First-principles data

We ran r²SCAN on the (111) surface of Nb36O37 (space group Cmmm) and found that its surface energy is 2.35 J/m2.
We ran r2SCAN+rVV10 on the (11-1) surface of SnCdAg2Se2S2 (space group Pm) and found that its surface energy is 0.39 J/m2.
We ran HSE06 on ZrCs2Te3O12 (space group R-3m) and found that its theoretical band gap is 3.51 eV.
When ThCr2Si2-type Ru2BaAs2 (space group I4/mmm) is calculated with r²SCAN, the density is 7.57 g/cm³, the energy above competing phases is -157 meV/atom, the cohesive energy is 4.89 eV/atom and the states at Fermi level is 0.34 per eV per atom.
When beta-MgMoO4 (space group C2/m) is calculated with r2SCAN+U, the volume is 13.4 Å³/atom. In the lab, it shows a volume of 13.23 Å³/atom (293 K, diffraction).
When delafossite CuPrO2 is calculated with HSE06 (remark: 4f levels left out), the theoretical least direct gap is 3.81 eV.
We ran r2SCAN+rVV10 on the (10-10) surface of H2SiCO (space group P-62m) and found that its ionization energy is 5.56 eV.
We ran r2SCAN, from the Fermi surface on Zr2UC3 (space group C2/m) and found that its mean plasma frequency is 2.91 eV.
When the (120) surface of Re4W3Zr5Si6 (space group Amm2) is calculated with r²SCAN, the surface energy is 2.59 J/m2.
We ran r2SCAN+rVV10 on ordered GeTe0.25Se0.75 (space group R3m) and found that its volume is 24.4 Å³/atom.
We ran r²SCAN on the (001) surface of ThCr2Si2-type Zn2BaAs2 and found that its surface energy is 0.53 J/m2.
We ran r²SCAN on the (0001) surface of Sn2Ca8Te9 (space group R-3m) and found that its work function is 3.72 eV.
We ran r2SCAN+rVV10 on Sr4C27O6 (space group P321) and found that its volume is 11.6 Å³/atom.
We ran HSE06 on Re3InN6 (space group P6322) and found that its theoretical least direct gap is 1.08 eV and its theoretical band gap with spin-orbit coupling is 1.05 eV.
We ran r²SCAN on the (111) surface of AlNiPt2 (space group P4/mmm) and found that its adsorption energy of whole H2O in r2SCAN is -0.62 eV.
When the (100) surface of V4Li2O11 (space group P-1) is calculated with r2SCAN+U+rVV10, the ionization energy is 8.16 eV.
We ran r²SCAN on NaLiPt4Al8 (space group R-3m) and found that its bulk modulus is 66 GPa.
We ran HSE06 on Sc3Bi2SbO12 (space group P-1) and found that its theoretical least direct gap is 2.57 eV and its theoretical band gap with spin-orbit coupling is 2.59 eV.
We ran r2SCAN+rVV10 on GeSi7 (space group R-3m) and found that its energy of formation is 0.00 eV/atom.
We ran r2SCAN+rVV10 on MgSiSb2 (space group I-42d) and found that its bulk modulus is 50 GPa.
We ran HSEsol on NbAlN2 (space group P63/mmc) and found that its net moment is 0.00 μB/atom.
We ran r2SCAN+U on polar corundum gallium ferrite and found that its energy of formation is -1.91 eV/atom.
We ran HSE06 on Lu4Ba3O9 (space group R32) and found that its theoretical band gap is 4.77 eV. When Lu4Ba3O9 (R3) is measured, the band gap is 5.64 eV (powder, diffuse reflectance).
When ZnBe7Pd8 (space group Pm-3m) is calculated with r²SCAN, the density is 8.82 g/cm³, the energy above competing phases is 34 meV/atom, the cohesive energy is 4.35 eV/atom and the states at Fermi level is 0.45 per eV per atom.
We ran HSE06 on PtZn6O8 (space group Fm-3m) and found that its energy of formation is -1.25 eV/atom.
When Tm8Te (space group P-62m) is calculated with r²SCAN, the shear modulus is 35 GPa and the Young's modulus is 86 GPa.
When NiRbIO6 (space group P312) is calculated with r2SCAN+U, the density is 4.44 g/cm³ and the energy above competing phases is 26 meV/atom.
We ran r²SCAN on the (001) surface of InMg11Se8S4 (space group P1) and found that its surface energy is 0.54 J/m2.
When TaZr2 (space group P-3m1) is calculated with r²SCAN, the volume is 21.1 Å³/atom.
We ran r²SCAN on Ca2NF (space group I41/amd) and found that its net moment is 0.00 μB/atom.
When AlCuNi2 (space group Pmma) is calculated with RPBE, the adsorption energy of O by RPBE is -0.22 eV, the adsorption energy of C by RPBE is 2.07 eV and the adsorption energy of C less that of O by RPBE is 2.29 eV.
When Y2Zr5O12S (space group P21/m) is calculated with r2SCAN+rVV10, the energy of formation is -3.71 eV/atom.